compound & symmetry & system & functional & result & experimental value \\
\hline
Ga$_{5}$CoHf & P4/mmm & - & r2SCAN & B$_{0}$ 122 GPa & - \\
IrBaO$_{3}$(110) & C2/c & - & r2SCAN & surface energy γ 0.84 J/m2 & - \\
Pd$_{3}$Co$_{4}$ & R-3m & - & r2SCAN & maximum local magnetic moment 2.08 μB; magnetic polarization J 1.11 T; absolute value of the spin polarization at E$_{F}$ 68 %; ferromagnetic stabilization energy relative to the lowest competing magnetic order 8 meV per magnetic atom & - \\
Sr$_{2}$NaO(001) & Cmme & - & r2SCAN & vacuum work function 2.90 eV & - \\
In3AsSe3 & Cm & - & HSEsol & net spin moment 0.00 μ_B/atom & - \\
CdTi3N2 & P63/mmc & (10-10) surface & r2SCAN & surface energy γ 1.75 J/m2 & - \\
LiCa3OsO6 & R-3c & - & HSE06 & calculated minimum direct band gap 2.71 eV; calculated electronic band gap E$_{g}$ with SOC included 2.43 eV & - \\
Ca2PbO4 & Pbam & - & G₀W₀@r2SCAN & quasi-particle gap from single-shot GW 3.16 eV & band gap 2.94 eV (orthorhombic, powder) \\
Na8Si7O18 & R-3m & - & HSE06 & calculated band gap 6.50 eV & - \\
NaRhSe2 & R-3m & - & r2SCAN+rVV10 & volume 20.0 A^3/atom & - \\
VMg$_{4}$O$_{5}$ & I4/m & - & r2SCAN+U+rVV10 & volume 9.4 A^3/atom & - \\
ordered Hf$_{2.5}$Zr$_{0.5}$N$_{2}$ & C2/m & - & r2SCAN & shear modulus G 108 GPa; Young's modulus (Y) 278 GPa & - \\